1. cinnabar-type mercuric selenide: r²SCAN bulk modulus 15 GPa; vs measured: HgSe (zinc blende, F-43m): bulk modulus = 51.6 GPa (high-pressure elastic constant measurement)
2. NaAg₅Si₃O₉ in #14: r²SCAN bulk modulus 53 GPa